{"formula": "Ga3B3As4Sb2", "sg": "P3m1", "xc": "r²SCAN", "density ρ [g/cm^3]": 5.470, "average distance from each atom to its closest neighbor [Å]": 2.286, "lattice constant a [Å]": 3.808, "average Ga-site bond length (4 nearest neighbors) [Å]": 2.425}
{"formula": "hexagonal TiS", "sg": "P-6m2, hexagonal", "case": "P = 4 GPa", "xc": "r²SCAN", "mean atomic volume [Å³ per atom]": 14.5, "expt.": "TiS (R-3m) at ambient pressure: volume 14.86 Å³/atom (diffraction)"}
{"formula": "cubic TiAl3", "xc": "HSE", "theoretical band-gap energy [eV]": 0.00, "expt.": "TiAl3 (phase not stated): band gap 0 eV (metallic, no gap)"}
{"formula": "Sr2Pd3ZnGe4", "sg": "P-4m2", "xc": "PET-OMat-S (machine-learned potential)", "mean atomic volume [Å³ per atom]": 20.5}
{"formula": "rhombohedral Sb4Te2S", "sg": "R-3m, rhombohedral", "xc": "HSE06+D3(BJ)", "mean atomic volume [Å³ per atom]": 27.9}
{"formula": "triclinic C17H10N5O8Te4", "sg": "P-1, triclinic", "xc": "mTASK", "theoretical band-gap energy [eV]": 0.96}
{"formula": "tetragonal AgPd5AlGa", "sg": "I4mm, tetragonal", "xc": "PET-OMat-S (machine-learned potential)", "lowest optical-branch frequency at the BZ center (negative for an imaginary mode) [cm^-1]": 97.35}
{"formula": "hexagonal Mo2GaC", "sg": "P-6m2, hexagonal", "xc": "GGA-PBEsol", "ΔHf [eV per atom]": -0.13}
{"formula": "Mo3Si4Ge2", "sg": "C2", "xc": "PET-OMAD-S (machine-learned potential)", "lowest optical-branch frequency at the BZ center (negative for an imaginary mode) [cm^-1]": 154.7}
{"formula": "hexagonal Ti6Ge2Pt", "sg": "P-62m, hexagonal", "xc": "GGA-PBEsol", "compression modulus [GPa]": 148}
{"formula": "MgTaPd6", "sg": "P4/mmm", "xc": "r²SCAN", "compression modulus [GPa]": 173}
{"formula": "orthorhombic AgCu2O4", "sg": "Imma, orthorhombic", "case": "ε_biax = -1% in the (010) plane", "xc": "GGA-PBEsol", "mean atomic volume [Å³ per atom]": 12.3}
{"formula": "monoclinic Nb3V2Te4", "sg": "Cm, monoclinic", "case": "constrained to the Ta2Nb3Te4 lattice", "xc": "HSE", "theoretical band-gap energy [eV]": 0.00}
{"formula": "monoclinic CaN6", "sg": "P21/m, monoclinic", "xc": "SOGGA11-X", "theoretical smallest valence-to-conduction band gap at the same k-point [eV]": 6.567}
{"formula": "tetragonal BaZrSn2O6", "sg": "P4mm, tetragonal", "xc": "GGA-PBEsol", "ΔHf [eV per atom]": -2.41}
{"formula": "hexagonal Hf4AlC2As", "sg": "P-6m2, hexagonal", "xc": "PET-OMat-S (machine-learned potential)", "compression modulus [GPa]": 148}
{"formula": "Sr2TeSeV4O16", "sg": "C2/m", "case": "at 6 GPa", "xc": "DD-r2SCANH", "theoretical smallest valence-to-conduction band gap at the same k-point [eV]": 2.423}
{"formula": "tetragonal Mg2CuScS4", "sg": "I-42m, tetragonal", "xc": "r2SCAN-L", "harmonic average of the effective mass of holes over crystal directions [m₀]": 2.134}
{"formula": "tetragonal Ba2In2P2O", "sg": "I4/mmm, tetragonal", "xc": "HSE", "theoretical band-gap energy [eV]": 0.00}
{"formula": "rhombohedral HgZn3Se2Te2", "sg": "R3m, rhombohedral", "xc": "GGA-PBEsol", "mean atomic volume [Å³ per atom]": 26.7}
{"formula": "orthorhombic La6GePb2", "sg": "Amm2, orthorhombic", "xc": "r²SCAN", "lattice constant a [Å]": 4.518, "cell length b [Å]": 14.84, "unit cell dimension c [Å]": 8.806, "density ρ [g/cm^3]": 7.430, "average distance from each atom to its closest neighbor [Å]": 3.176}
{"formula": "cubic RbFeCl3", "sg": "Pm-3m, cubic", "case": "-0.75% axial strain in the [001] direction", "xc": "r²SCAN", "remark": "doubtful: the cell isn't fully relaxed", "magnetic moment per atom [μB/atom]": 0.00}
{"formula": "triclinic Mg2SiGeO6", "sg": "P1, triclinic", "case": "+1.5% axial strain in the [001] direction", "xc": "GGA-PBEsol", "remark": "doubtful: it relaxed to a cell whose proportions differ from the given one's by over 8%", "CBM effective mass [m₀]": 0.37}
{"formula": "tetragonal SrPbSn2O6", "sg": "I-42m, tetragonal", "xc": "MN15-L", "harmonic average of the effective mass of holes over crystal directions [m₀]": 1.319, "median optical excitation energy [eV]": 8.335}